DFT results

crystal & symmetry & system & lab value & method & remark & maximum zone-center phonon frequency (no LO-TO splitting) [cm^-1] \\
\hline
cubic perovskite PbMoO$_{3}$ & Pm-3m & - & - & PBEsol+U & without LO-TO splitting & 607 \\
TaZn3 & Pm-3m & - & - & PET-OMat-S (machine-learned potential) & without LO-TO splitting & 212 \\
beta-CoGa & - & uniaxial [110] strain of -1.2% & - & DFT (PBE) & without LO-TO splitting & 234 \\
CaCdCl$_{4}$ & - & freestanding sheet, +3% in-plane uniaxial strain perpendicular to the shortest lattice vector & - & DFT (PBE) & without LO-TO splitting & 266 \\
Li$_{8}$PbO$_{6}$ (octalithium plumbate) & R-3 & - & - & DFT (PBEsol) & without LO-TO splitting & 610 \\
ZrSiC2 & P3m1 & - & - & PET-OMat-S+D3(BJ) (machine-learned potential) & without LO-TO splitting & 854 \\
CoNi$_{2}$Cu$_{2}$ & R-3m & - & - & PET-OMat-S (machine-learned potential) & without LO-TO splitting & 283 \\
anatase titanium dioxide & - & ε$_{biax}$ = +2% in the (001) plane & unstrained TiO2 (anatase, I41/amd): highest zone-centre phonon 639 cm⁻¹ (powder, Raman) & PET-MAD-S 1.6 (machine-learned potential) & without LO-TO splitting & 555 \\
Hg2Zn3S2Se3 & R3m & - & - & PET-OMat-S (machine-learned potential) & without LO-TO splitting & 295 \\
GaAl$_{3}$P$_{2}$N$_{6}$ & P3m1 & - & - & PET-MAD-S 1.6 (machine-learned potential) & without LO-TO splitting & 708 \\
InGaS3 & R3c & +1.5% biaxial strain in the (0001) plane & - & r2SCAN meta-GGA & without LO-TO splitting & 345 \\
Y$_{2}$PCl$_{3}$ & P4/mmm & - & - & PET-MAD-S 1.6 (machine-learned potential) & without LO-TO splitting & 251 \\
SnSe$_{2}$ (tin diselenide) & - & freestanding sheet, under an in-plane biaxial strain of +1.2% & - & DFT (PBE) & without LO-TO splitting & 244 \\
zinc-blende cadmium telluride & - & - & highest zone-centre phonon 141 cm⁻¹ (Raman scattering) & CHGNet 0.3.0 (machine-learned potential) & without LO-TO splitting & 99 \\
TiCo & Pm-3m & -0.75% biaxial strain in the (001) plane & - & DFT (PBEsol) & without LO-TO splitting & 237 \\
Mo$_{4}$BCP$_{2}$ & P-3m1 & - & - & SevenNet-0 (machine-learned potential) & without LO-TO splitting & 584 \\
hexagonal close-packed aluminum & - & [1-100]–[11-20] shear strain: +1.5% & - & DFT (PBE) & without LO-TO splitting & 310 \\
TiSiC$_{2}$ & P3m1 & - & - & SevenNet-0 (machine-learned potential) & without LO-TO splitting & 817 \\
GaAlP2 & P-4m2 & on the lattice of GaAlAs2 & - & DFT (PBEsol) & without LO-TO splitting & 375 \\
Hf$_{2}$SnO$_{6}$ & P-3m1 & at 2.5 gigapascals & - & DFT (PBEsol) & without LO-TO splitting & 602 \\
TaNb$_{3}$As$_{2}$Sb$_{2}$ & Pmm2 & - & - & PET-OMat-S (machine-learned potential) & without LO-TO splitting & 246 \\
SrCaO$_{2}$ & Pnma & - & - & rigid-ion Morse (force field) & without LO-TO splitting & 637 \\
WMo & Cmme & ε$_{biax}$ = +1.6% in the (001) plane & - & DFT (PBEsol) & without LO-TO splitting & 257 \\
Si$_{5}$GeP$_{8}$ & Cc & - & - & PET-MAD-S 1.6 (machine-learned potential) & without LO-TO splitting & 526 \\
Mg2Pb & Fm-3m & - & - & EAM (force field) & without LO-TO splitting & 158 \\
YScIn$_{2}$N$_{4}$ & Pmmm & under uniaxial strain of +3% in the [001] direction, other dimensions fixed & - & PET-MAD-S 1.6 (machine-learned potential) & without LO-TO splitting & 556 \\
AlN (aluminum nitride) & - & freestanding sheet & - & r²SCAN+rVV10 & without LO-TO splitting & 897 \\
K$_{3}$NaCr$_{2}$O$_{8}$ & P-3m1 & under uniaxial strain of -3% in the [0001] direction, other dimensions fixed & unstrained K3NaCr2O8 (P-3m1): highest zone-centre phonon 943.5 cm⁻¹ (powder, 297 K, infrared absorption) & DFT (PBE) & without LO-TO splitting & 972 \\
Cu$_{2}$ClI & R-3m & - & - & GFN1-xTB (tight binding) & without LO-TO splitting & 192 \\
In3P2As & P63mc & - & - & MACE-MPA-0+D3(BJ) (machine-learned potential) & without LO-TO splitting & 334 \\
InGaAlSb$_{3}$ & P3m1 & - & - & AM05 & without LO-TO splitting & 317 \\
In$_{3}$Ag$_{5}$O$_{4}$ & C2/m & - & - & MACE-MPA-0 (machine-learned potential) & without LO-TO splitting & 445 \\